Compound & Symmetry & System & Theory & Remark & Result & observed \\
\hline
MgBe$_{2}$Zn$_{2}$S$_{5}$ & R3m & - & DFT-PBEsol & - & computed smallest valence-to-conduction band gap at the same k-point 2.751 eV & - \\
NbTi$_{3}$CN$_{3}$ & P3m1 & - & DFT (r2SCAN) & - & formation energy per atom -1.24 eV per atom & - \\
BaSeBr & Immm & under uniaxial strain of -3% in the [010] direction & SevenNet-0 (machine-learned potential) & - & E$_{strain}$ 2.050 meV per atom; uniaxial normal stress (compression negative) -0.591 GPa & - \\
AcScTeO$_{6}$ & P312 & under uniaxial strain of +2% in the [0001] direction & PBEsol+D3(BJ) & - & average volume per atom 14.5 Å^3/atom & - \\
Nb$_{3}$Ru & Fm$\bar{3}$m & at 15 GPa & AM05 & - & lowest zone-center optical phonon frequency (negative if imaginary) 221.0 cm^-1 & - \\
Li$_{2}$TlAsI$_{6}$ & R$\bar{3}$ & under uniaxial strain of +2% in the [0001] direction & hybrid DFT (HSE06) & - & computed bandgap energy 2.71 eV & - \\
ordered Cs$_{0.75}$Rb$_{0.25}$Cl & Cmmm & - & DFT (LDA) & - & computed smallest valence-to-conduction band gap at the same k-point 4.432 eV & - \\
Y$_{4}$GePTe$_{2}$ & P2/m & - & DFT (r2SCAN) & - & average volume per atom 26.8 Å^3/atom & - \\
hexagonal cesium magnesium tribromide & P6$_3$/mmc, No. 194 & - & hybrid DFT (HSE06) & - & computed bandgap energy 5.33 eV & - \\
In4SbPBi2 & I-4 & - & MACE-MPA-0 (machine-learned potential) & - & formation energy per atom -0.06 eV per atom & - \\
Sb$_{4}$O$_{2}$S$_{2}$TeSe & Cm & under uniaxial strain of -1% in the [010] direction & r2SCAN+D3(BJ) & without LO-TO splitting & maximum zone-center phonon frequency (no LO-TO splitting) 610 cm^-1 & - \\
CaBi$_{2}$ZrO$_{6}$ & R3 & at 6 GPa & AM05 & - & one-third of the trace of the high-frequency dielectric tensor 5.797; zero-frequency electronic refractive index (directional average) 2.408; optical anisotropy Δn (n$_{e}$ − n$_{o}$) -0.092 & - \\
ZrSiC$_{2}$ & P6$_{3}$mc & - & PET-OMAD-S (machine-learned potential) & - & average volume per atom 13.2 Å^3/atom & - \\
HgZn$_{4}$SeTe$_{4}$ & Cm & biaxially strained by +0.75% in the (001) plane & hybrid DFT (HSE06) & - & lowest zone-center optical phonon frequency (negative if imaginary) 30.41 cm^-1 & - \\
Ca$_{3}$AlO & Pm$\bar{3}$m & under uniaxial strain of -0.5% in the [110] direction & DFT-PBEsol & doubtful: the k-mesh, or the interpolation on it, may be too coarse & average volume per atom 21.8 Å^3/atom & - \\
Mg$_{5}$CdZn$_{2}$O$_{8}$ & P4/mmm & at 5 GPa & hybrid DFT (HSE06) & - & computed bandgap energy 2.58 eV & - \\
GaAl2N3 & I-4m2 & at 1.5 GPa & RS-DDH & - & computed smallest valence-to-conduction band gap at the same k-point 5.003 eV & GaAl2N3 (alloy, P63mc): band gap = 4.87 eV (film, optical transmittance and reflectance) \\
NbRu$_{4}$Mo & P$\bar{6}$m2 & - & PET-OMat-S (machine-learned potential) & - & average volume per atom 15.0 Å^3/atom & - \\
InAl$_{5}$P$_{6}$ & C222 & - & optPBE-vdW & - & average volume per atom 21.8 Å^3/atom & - \\
AgInZrSe$_{3}$ & P2$_{1}$/m & - & AM05 & doubtful & m$_{e}$* 1.39 m0 & - \\
CaGe$_{4}$O$_{9}$ & C2 & - & DFT (LDA) & doubtful & orientationally averaged effective hole mass (harmonic average) 4.102 m0 & - \\
GeSiC2 & R3m & - & DFT-PBEsol & - & computed bandgap energy 0.23 eV & - \\
L21 HfNi$_{2}$Al & - & - & DFT (r2SCAN) & - & average volume per atom 13.8 Å^3/atom & - \\
MgZnSSe & Pmm2 & - & PBEsol+D3(BJ) & - & average volume per atom 22.0 Å^3/atom & - \\